Simulation summary

LDA gives Nb2AsP (space group Imm2) (+1% uniaxial strain along [100], other dimensions held) a calculated bandgap of 0.00 eV.
LDA gives IrPt2NiSi2 (space group R-3m) (at 4 GPa) a length of lattice vector a of 3.325 Å, a c lattice constant of 26.63 Å, a crystal density of 13.63 g/cm^3, a mean nearest-neighbour (NN) spacing of 2.368 Å, a minimum first-shell distance around Ir of 2.686 Å and a first-shell Ir bond distance (max.) of 2.686 Å.
r²SCAN predicts that monoclinic GeC$_{5}$Si$_{2}$ (space group Cm) (+2% strain applied along the [100] axis) has a strain energy of 6.834 meV/atom and a uniaxial stress (tension positive) of 11.51 GPa.
PET-MAD-S 1.6+D3(BJ) (machine-learned potential) predicts that rhombohedral MgZn$_{6}$Se$_{7}$ (space group R3m) ((0001) plane strained biaxially by -0.8%) has a V/N of 22.6 Å³ per atom.
r²SCAN gives a sheet of BiTeI (+1.5% biaxial strain in its plane) a strain energy of 2.569 meV/atom and an average in-plane stress σ$_{2D}$ (+ tensile, − compressive) of 0.547 N/m.
GGA-PBEsol gives monoclinic Ce$_{3}$ZrO$_{8}$ (space group C2/m) ((100) plane strained biaxially by +0.75%) a strain energy of 1.098 meV/atom and a mean in-plane stress (negative in compression) of 1.887 GPa.
GGA-PBEsol predicts that orthorhombic Mo$_{2}$CrN$_{3}$ (space group Cmc2$_{1}$) ((001) plane strained biaxially by +2.4%) has a density of states within about 0.4 eV of the Fermi energy of 0.647 states/eV per atom, a strain energy of 19.39 meV/atom and a mean in-plane stress (negative in compression) of 13.40 GPa.
r²SCAN predicts that trigonal PdPtPI (space group P3m1) has a crystal density of 9.479 g/cm^3, a mean nearest-neighbour (NN) spacing of 2.595 Å, a length of lattice vector a of 3.652 Å, a c lattice constant of 6.966 Å and a ⟨d$_{NN}$⟩ (P site, 6-fold coordination) of 2.484 Å.
vdW-DF-cx predicts that trigonal PbSn$_{2}$SSe$_{2}$ (space group P3m1) has an elastic stiffness c44 of 49.87 GPa, a Poisson's ratio (Voigt–Reuss–Hill average) of 0.266, a longitudinal sound speed in the polycrystalline material of 3.881 km s⁻¹, a transverse sound velocity v$_{t}$ of the polycrystalline aggregate of 2.190 km s⁻¹ and an elastic Debye temperature θ$_{D}$ of 241.4 K.
GGA-PBE gives monoclinic Cu$_{3}$In$_{2}$AlO$_{6}$ (space group C2/m) ((010) plane strained biaxially by +3%) an electron band mass of 0.48 m₀.
GGA-PBEsol gives cubic Ag$_{3}$Sb (space group Pm$\bar{3}$m) (at 15 GPa) a V/N of 16.7 Å³ per atom. Measurements on Ag3Sb (Pmm2) at ambient pressure find a volume of 18.69 Å³/atom (diffraction).
r²SCAN predicts that tetragonal Ba$_{2}$PbSn$_{3}$O$_{9}$ (space group P4/mmm) (at 7.5 GPa) has an electron band mass of 0.26 m₀.
GGA-PBEsol predicts that orthorhombic SrZrO$_{3}$ (space group Imma) (shear strain of +3.6% between the [010] and [001] directions) has a mean nearest-neighbour (NN) spacing of 2.163 Å, a minimum first-shell distance around Zr of 2.083 Å and a first-shell Zr bond distance (max.) of 2.098 Å.
rev-vdW-DF2 predicts that W2Ti2SeTe7 (space group P3m1) has a crystal density of 7.764 g/cm^3, a mean nearest-neighbour (NN) spacing of 2.729 Å, a length of lattice vector a of 3.575 Å, a c lattice constant of 27.73 Å and a ⟨d$_{NN}$⟩ (Ti site, 6-fold coordination) of 2.762 Å.
GGA-PBE gives tetragonal ZrSnSe$_{4}$ (space group P$\bar{4}$m2) (at 2 GPa) a length of lattice vector a of 4.603 Å, a c lattice constant of 7.068 Å, a crystal density of 5.830 g/cm^3, a mean nearest-neighbour (NN) spacing of 2.671 Å, a minimum first-shell distance around Sn of 2.716 Å and a first-shell Sn bond distance (max.) of 2.716 Å.
GGA-PBE predicts that orthorhombic TaCrN$_{2}$ (space group Pmm2) has an enthalpy of formation of -0.72 eV per atom.
GGA-PBE gives cubic perovskite SrTiO$_{3}$ a crystal density of 5.007 g/cm^3, a mean nearest-neighbour (NN) spacing of 2.130 Å, a length of lattice vector a of 3.933 Å and a ⟨d$_{NN}$⟩ (Ti site, 6-fold coordination) of 1.967 Å. As measured, SrTiO3 (Pm-3m) has a density of 5.13 g/cm³ (isometric, single crystal) and a = 3.905 Å.
RPBE predicts that PdNi3In2 (space group P-6m2) has a density of states within about 0.2 eV of the Fermi energy of 0.943 states/eV per atom.
PET-OMAD-S (machine-learned potential) gives Zr5HfCN5 (space group P3m1) an elastic stiffness c44 of 175.5 GPa.
r²SCAN predicts that rhombohedral SnC (space group R3m) has a calculated bandgap of 1.04 eV.
PBE+D3(BJ) predicts that Ga8Te3Se3S2 (space group Pm) (+6.75% shear strain between [100] and [010]) has a mean nearest-neighbour (NN) spacing of 2.462 Å, a minimum first-shell distance around Se of 2.470 Å and a first-shell Se bond distance (max.) of 2.540 Å.
HSE06@PBE predicts that a two-dimensional (2D) nanosheet of SnS$_{2}$ (in-plane ε$_{xx}$ = ε$_{yy}$ = +1.5%) has a calculated smallest valence-to-conduction band gap at the same k-point of 2.681 eV.
LDA predicts that trigonal InGa$_{3}$Se$_{3}$S (space group P3m1) has a hole conductivity effective mass (directional harmonic mean) of 0.181 m₀.
MS2 predicts that cubic PbTiO3 (space group Pm-3m) (started as Pm-3m) (remark: doubtful: it includes the strain energy of another functional's geometry) has an enthalpy of formation of -2.45 eV per atom. In the lab, PbTiO3 (tetragonal, P4mm) shows a formation enthalpy of -1145.2 kJ/mol (298 K).
GGA-PBE gives orthorhombic Nb$_{2}$CSi (space group Pmmn) a crystal density of 6.566 g/cm^3, a mean nearest-neighbour (NN) spacing of 2.251 Å, a length of lattice vector a of 3.127 Å, a cell length b of 4.779 Å, a c lattice constant of 7.647 Å and an avg. 1NN shell distance (Nb site) of 2.382 Å.
r²SCAN gives trigonal In$_{2}$AlAs$_{3}$ (space group P3m1) a shear modulus (VRH average) of 33.21 GPa, an E$_{Hill}$ of 84.76 GPa, an elastic stiffness c11 of 113.2 GPa, an elastic stiffness c12 of 40.59 GPa and an elastic stiffness c13 of 33.98 GPa.
PBE+U gives monoclinic Eu$_{2}$CaO$_{3}$ (space group C2/c) a highest spin magnetic moment among all atomic sites of 6.720 μ_B.
LDA predicts that trigonal HfMoN$_{2}$ (space group P$\bar{3}$m1) ((0001) plane strained biaxially by +1%) has a Fermi velocity averaged over the Fermi surface of 3.852 10⁵ m/s, a strain energy of 3.815 meV/atom and a mean in-plane stress (negative in compression) of 5.770 GPa.
r²SCAN gives orthorhombic MnFePd$_{3}$Ni$_{3}$ (space group Pmmm) (at 4.5 GPa) a density of states within about 0.2 eV of the Fermi energy of 0.455 states/eV per atom, a spin polarisation of the electronic states near the Fermi level of -43.90 % and a highest spin magnetic moment among all atomic sites of 3.894 μ_B.
PET-OMAD-S (machine-learned potential) gives orthorhombic WNb$_{3}$ (space group Pmma) an enthalpy of formation of -0.01 eV per atom.
GGA-PBE predicts that tetragonal YBiO$_{2}$Te (space group I4mm) has a hole conductivity effective mass (directional harmonic mean) of 0.376 m₀.
GGA-PBEsol predicts that hexagonal WTaSb$_{2}$ (space group P$\bar{6}$m2) (remark: doubtful: it includes the strain energy of another functional's geometry) has an enthalpy of formation of 0.34 eV per atom.